Computed values

GGA-PBE predicts that ordered Ge₀.₅Si₀.₅S₂ (I4̄, #82) has a formation energy of -0.48 eV/atom.

GW (G0W0 from PBE) predicts that cubic BaTiO3 (Pm-3m) (+1.5% uniaxial strain along [110]) has a calculated band gap of 2.96 eV. In experiments on unstrained BaTiO3 (Pm-3m), the band gap is 3.41 eV (thermal gap from high-temperature equilibrium conductivity (above 600 C), conductivity minimum vs PO2).

GGA-PBE gives PbFe₂SnO₆ (R3, #146) ([11̄00], [112̄0] shear strain component = +4.5%) a magnetic moment of 0.00 μB/atom.

SCAN predicts that Li4PtPdF12 (R-3m) has an electron effective mass of 2.80 m_e.

GGA-PBEsol predicts that a sheet of VReSe4 (on the lattice of VReS4) has an electron affinity of 4.05 eV.

r2SCAN+D3(BJ) predicts that molybdenum has an elastic constant C44 of 111.9 GPa. As measured, Mo (Im-3m) has a C44 of 106.8 GPa (single crystal, 300 K, adiabatic).

EAM (force field) predicts that Ni₃Fe (I4/mmm, #139) has a volume of 10.5 Å³/atom. Experimentally, Ni3Fe (Pm-3m) has a volume of 11.14 Å³/atom (diffraction).

GFN1-xTB (tight binding) gives NbW₃S₈ (P6̄m2, #187) a bulk modulus of 60 GPa.

GGA-PBE gives Y₂Sc₃InP₆ (Cm, #8) a density of states within about 0.4 eV of the Fermi level of 0.173 states/eV per atom.

GGA-PBEsol gives ordered In₀.₂Ga₀.₈P (I4̄m2, #119) a formation energy of -0.35 eV/atom.

r²SCAN gives wolframite-type scandium tantalate a shortest distance from Ta to another atom of 1.896 Å.

rigid-ion Morse (force field) predicts that magnesium orthosilicate (Fd3̄m, #227) (uniaxial strain ∥ [110]: -1.6%) has an energy relative to the unstrained cell of 2.062 meV/atom and a uniaxial stress, positive in tension of -4.331 GPa.

LDA gives PtNiSi₂ (Pmc2₁, #26) (-2% (010) biaxial strain) a longest distance from Si to its first shell of neighbours of 2.685 Å and a strain normal to the (010) plane of 2.150 %.

PET-MAD-S 1.6+D3(BJ) (machine-learned potential) gives HfO2 (P42/nmc) (-0.5% biaxial strain in the (001) plane) a volume of 10.9 Å³/atom. When unstrained HfO2 (P21/c) is measured, the volume is 11.53 Å³/atom (diffraction).

MACE-MPA-0 (machine-learned potential) gives InGaAl₂AsSb₃ (Pm, #6) (uniaxial strain ∥ [010]: -2%) a volume of 29.4 Å³/atom.

PBE+D3(BJ) gives ordered WSe₁.₅S₀.₅ (Cm, #8) (+1.5% (100) biaxial strain) a volume of 19.7 Å³/atom.

LDA gives CdCuW2O8 (P2) a density of 8.212 g/cm³, a mean distance to the nearest neighbour of 1.886 Å, a lattice constant a of 4.745 Å, a lattice constant b of 5.778 Å, a lattice constant c of 4.955 Å and a β of the conventional cell of 91.56 °.

GGA-PBEsol predicts that Fe2CoNi (P4/mmm) (remark: doubtful) has a mean Fermi velocity of 2.349 10⁵ m/s.

GGA-PBE gives L12 TaCo₃ (Pm3̄m, #221) (P = 1.5 GPa) a density of states within about 0.2 eV of the Fermi level of 0.982 states/eV per atom and a mean Fermi velocity of 2.469 10⁵ m/s.

GGA-PBE gives InY₂AlN₄ (P4̄m2, #115) a density of 5.123 g/cm³, a mean distance to the nearest neighbour of 2.136 Å, a lattice constant a of 3.736 Å, a lattice constant c of 8.722 Å and a mean distance from the Y site to its 4 nearest neighbours of 2.257 Å.

HSE06@PBE predicts that SnGe5N8 (F-43m) (+1.6% uniaxial strain along [001]) has a calculated band gap of 2.40 eV.

r²SCAN gives B₂NP (P6̄m2, #187) (remark: doubtful: it includes the strain energy of another functional's geometry) a formation energy of 0.08 eV/atom.

GGA-PBE predicts that rutile molybdenum dioxide (remark: doubtful) has a density of states within about 0.2 eV of the Fermi level of 0.361 states/eV per atom.

AM05 predicts that sodium lanthanum titanate (Amm2, #38) ([010], [001] shear strain component = +1.8%) has a calculated band gap of 2.09 eV.

GGA-PBEsol gives ThAu2 (P6/mmm) (at 3 GPa) (remark: without LO-TO splitting) a highest zone-center phonon of 152 cm-1.

LDA gives Sc₂PtLi (Fm3̄m, #225) a density of states within about 0.2 eV of the Fermi level of 0.649 states/eV per atom and a mean Fermi velocity of 2.617 10⁵ m/s.

GGA-PBE gives Fe₅Co₃ (Cmmm, #65) (-0.75% (001) biaxial strain) a density of states within about 0.2 eV of the Fermi level of 0.737 states/eV per atom, a spin polarisation near the Fermi level of -46.12 %, a largest spin moment on one atom of 2.602 μB, an energy relative to the unstrained cell of 1.611 meV/atom and a mean in-plane stress, positive in tension of -2.778 GPa.

GGA-PBEsol gives AlPSe₄ (I222, #23) an electron effective mass of 0.71 m_e.

PET-OMat-S (machine-learned potential) predicts that Mo₃Ru₅ (Pmm2, #25) has a lowest optical phonon at the zone centre (negative if imaginary) of 88.59 cm⁻¹.

GGA-PBEsol predicts that Heusler MnNi₂Ge (Fm3̄m, #225) (uniaxial strain ∥ [001]: +1.5%) has a volume of 11.7 Å³/atom.

SCAN predicts that VCl (Fm-3m) (remark: not the ground state) has a volume of 18.6 Å³/atom.

rev-vdW-DF2 predicts that WBiF (P6̄m2, #187) (P = 1 GPa) has a density of states within about 0.2 eV of the Fermi level of 1.150 states/eV per atom.